DFT (PBE) gives a (11-20)-oriented w-indium nitride surface (thickness t = 3.6 Å) a conduction band minimum below the vacuum level of 4.38 eV. Experiment gives InN (P63mc) an electron affinity of 5.8 eV.
DFT (PBEsol) predicts that HfTaTiVSi8 [Cm, monoclinic] has a mean separation ⟨d⟩ between hafnium and its 10 closest neighbors of 2.713 Å and a mean separation ⟨d⟩ between tantalum and its 10 closest neighbors of 2.675 Å.
HSE06@PBE gives the (100) surface of YAgTe2 [P-421m] (10.4 Å film) a conduction band minimum below the vacuum level of 4.29 eV.
rev-vdW-DF2 gives a 2D form of 2H-WSSe (1-layer slab) (remark: doubtful) an electron effective mass of 0.35 mₑ.
r2SCAN meta-GGA predicts that a (100)-oriented ordered In0.8Ga0.2Sb surface [I-4m2, tetragonal] (thickness t = 7.0 Å) has a specific surface energy of 0.49 J m-2.
DFT (PBE) predicts that Mg2SnSiN4 [P21] has an electron effective mass of 0.27 mₑ.
optB88-vdW predicts that a (110)-oriented intermetallic Ni3Sn4 surface [C2/m, monoclinic] (thickness t = 11.4 Å) has a vacuum work function of 4.35 eV.
HSE06@PBE predicts that a (010)-oriented surface of MgCdHgTe3 (magnesium cadmium mercury telluride) [Imm2, orthorhombic] (thickness t = 6.9 Å) has a theoretical band-gap energy of 2.03 eV.
r2SCAN+rVV10 predicts that W4S3O5 [Cm, monoclinic] has a hole effective mass (harmonic mean over directions) of 0.621 mₑ.
rVV10 gives a 2D form of SnSb2Te4 [R-3m, rhombohedral] (1-layer slab) a heat of formation of -0.11 eV per atom.
DFT (PBEsol) predicts that a (001)-oriented bronze-phase titanium dioxide surface (thickness t = 18.8 Å) has an ionisation energy of 6.95 eV. Experiment gives TiO2 (P42/mnm) an ionisation energy of 7.36 eV (single crystal, (001) face, photoelectron spectroscopy).
PET-MAD-S 1.6+D3(BJ) (machine-learned potential) gives a sheet of ReSSe [P-1] (2 layers) an energy of cleavage of 0.42 J m-2.
Stillinger-Weber (force field) predicts that Zn4TeSeS2 [P-42m, tetragonal] has a Voigt–Reuss–Hill shear modulus of 34.64 GPa, a Young's modulus (Voigt–Reuss–Hill average) of 91.02 GPa, a highest Γ-point phonon frequency of the simulation cell of 429.5 cm⁻¹, a formation energy referenced to the P-43m phases of Zn4Te3Se and Zn4SeS3 of 27.70 meV atom⁻¹, a VRH Poisson's ratio of 0.314 and a polycrystalline longitudinal sound velocity of 5.137 km/s.
DFT (PBE) predicts that W substituting for Zr in HfZrN2 [P-1] (1 in 8) has a DOS within ~0.4 eV of E_F of 0.327 states/eV per atom.
r2SCAN meta-GGA predicts that a neutral Ti vacancy (site 1 of 3) in Ba2SrTi3O9 (barium strontium titanium oxide) [P4mm, tetragonal] (supercell size: 30 atoms) has a total magnetic moment per cell of 4 Bohr magnetons and a largest local spin magnetic moment μ_spin of 0.504 Bohr magnetons.
DFT (PBEsol) gives Sc2Al3InN6 (scandium aluminum indium nitride) [C2/m, monoclinic] a V/N of 10.2 Å^3/atom.